Calculated properties

lead(IV) fluoride (I4/mmm) was studied in PBE, where its volume equals 17.1 Å³ per atom. Measurements on it find a volume of 14.48 Å³/atom (diffraction).
TlRuS2O8 (C2/m) was studied in r²SCAN, where its largest atomic moment equals 0.61 μB, its magnetisation equals 0.00 T and its lead of parallel spins over the best other order equals -18 meV per magnetic atom.
Within HSEsol, Cd2TeS (Pna21) is found to have a computed band gap of 1.76 eV.
Within r2SCAN+rVV10, Pb2KRbS3 (Cc) is found to have a magnetic moment of 0.00 μB per atom.
Nb3RbO2N4 (C2/c) was studied in r2SCAN+rVV10, where its density equals 4.93 g/cm³ and its cohesive energy equals 6.24 eV/atom.
(C4H8O2)(C2I4) (P-1) was studied in r2SCAN+D4, where its volume equals 16.6 Å³ per atom.
Within r2SCAN+rVV10, RbSbO3 (Cmmm) is found to have a magnetic moment of 0.00 μB per atom.
CuLu2PS2 (C2) was studied in r²SCAN, where its formation energy equals -1.68 eV per atom.
Tl4CsF5 (P21/m) was studied in r²SCAN (remark: without LO-TO splitting), where its highest zone-center phonon equals 322 cm⁻¹.
orthorhombic barium difluoride was studied in r2SCAN+rVV10, where its formation energy equals -4.22 eV per atom. Experimentally, BaF2 (Fm-3m) has a formation enthalpy of -1207.1 kJ/mol (298 K).
Within r²SCAN, Pt2LuSi (Pnma) is found to have a formation energy of -1.24 eV per atom.
Within r2SCAN+rVV10, Na5KO3 (P3m1) is found to have a density of 2.44 g/cm³, an energy above competing phases of 38 meV/atom and a cohesive energy of 3.00 eV/atom.